First-principles data

| formula | symmetry | system | functional | remark | result | measured |
|---|---|---|---|---|---|---|
| Zr3C2 | #12 | - | PET-MAD-S 1.6 (machine-learned potential) | - | Hill shear modulus 98.56 GPa; E_Hill 237.7 GPa; Hill-averaged Poisson ratio 0.206; longitudinal sound velocity v_l (polycrystalline) 6.558 km/s; aggregate shear-wave velocity V_S 3.990 km/s; Debye temperature Θ_D from the average sound velocity 521.1 K | - |
| Li2TeI6 | #162 | - | r2SCAN+rVV10 | doubtful | conduction-band effective mass 0.60 m0 | - |
| Mg2YRu2 | I4/mmm | - | LDA | doubtful | enthalpy of formation 0.14 eV per atom | - |
| CuNb2S5O | #1 | - | vdW-DF-cx+U | doubtful: it includes the strain energy of another functional's geometry | formation energy referenced to the P-1 phases of CuNb2O6 and CuNb2S6 48.28 meV/atom | - |
| GaAlP2 | P-4m2 | -0.8% biaxial strain in the (110) plane | LDA | - | volume 19.9 A^3/atom | - |
| CaHgF4 | P4/mmm | 1 + 1 superlattice | GLLB-SC | doubtful | harmonic average of the effective mass of holes over crystal directions 1.051 m0 | - |
| Ti2AlC MAX phase | - | - | PBEsol+DMFT | - | maximum dynamically screened moment of a d shell in the paramagnetic state 0.099 μB; maximum instantaneous local moment of a d shell 1.554 μB; quasiparticle mass renormalization 1.102 | - |
| Pt3Mg2Cu | #164 | - | HSEsol | - | calculated band gap 0.00 eV | - |
| MnP-type NiSi | Pnma | -2% uniaxial strain along [100] | r2SCAN | - | volume 11.8 A^3/atom | unstrained NiSi (Pnma): volume = 12.15 Å³/atom (diffraction) |
| W2Nb2GeSi7 | #99 | - | HSE12 | - | mean density of states in a window of roughly ±0.4 eV centred on E_F 0.183 states/eV per atom | - |
| Ga3Al2BN6 | #156 | - | HISS | - | volume 10.0 A^3/atom | - |
| Ta2Cu | #140 | - | r2SCAN | - | mean density of states in a window of roughly ±0.2 eV centred on E_F 0.669 states/eV per atom; Drude ħω_p (rms average over x, y and z) 3.594 eV; ħω_p,ab 3.487 eV; Drude plasma frequency for light polarized along c 3.800 eV; orientation-averaged ρλ product 14.35 10⁻¹⁶ Ω m²; basal-plane ρλ 15.32 10⁻¹⁶ Ω m² | - |
| B3 BeS | - | +2% strain along [001], no Poisson relaxation | r2SCAN | - | calculated band gap 3.56 eV | unstrained BeS (F-43m): band gap = 5.5 eV |
| Ba2ZrTiN4 | P4mm | - | LDA | - | volume 16.3 A^3/atom | - |
| In2Se5S | P1 | -1% uniaxial strain along [001] | HSE06+D3(BJ) | without LO-TO splitting | highest-frequency Γ mode without LO–TO splitting 315 1/cm | - |
| SrAl2S4 | #97 | ε_biax = +1.6% in the (110) plane, all other strains zero | PBEsol+D3(BJ) | - | strain-induced change in total energy 4.378 meV/atom; average in-plane stress (tensile positive) 1.913 GPa | - |
| CaLaNi2Si4 | Amm2 | +3% biaxial strain in the (100) plane | PBEsol | - | frequency of the lowest Γ-point optical mode (negative values denote imaginary frequencies) 103.8 1/cm | - |
| Co2B | I4/mcm | +1.6% biaxial strain in the (001) plane, other dimensions held | HSE06 | - | calculated band gap 0.00 eV | unstrained Co2B (I4/mcm): band gap = 0 eV (a metal, no gap) |
| AgSe2O5 | #15 | - | r2SCAN+D3(BJ) | - | cell parameter a 12.37 angstrom; b 5.585 angstrom; c-axis lattice parameter 7.470 angstrom; mass density 4.746 g/cm³; average nearest-neighbor distance 1.748 angstrom; angle β between the conventional lattice vectors a and c 110.3 ° | - |
| TiTa4 | R-3m | - | HSE06 | - | bulk modulus B_0 184 GPa | - |
| InGaAl2O6 | #160 | - | AM05 | - | volume 10.4 A^3/atom | - |
| Mo2RuIr5Al4 | #139 | - | PBEsol+DMFT | - | maximum dynamically screened moment of a d shell in the paramagnetic state 0.092 μB; maximum instantaneous local moment of a d shell 1.772 μB; quasiparticle mass renormalization 1.072 | - |
| YVO4 | #63 | - | SCAN | - | calculated band gap 3.68 eV | YVO4 (I41/amd): band gap = 3.8 eV |
| MgCdZr2Zn2 | #74 | - | r2SCAN+SOC | - | mean density of states in a window of roughly ±0.4 eV centred on E_F 0.509 states/eV per atom; formation energy referenced to the P4/nmm phases of MgZrZn and CdZrZn -21.95 meV/atom | - |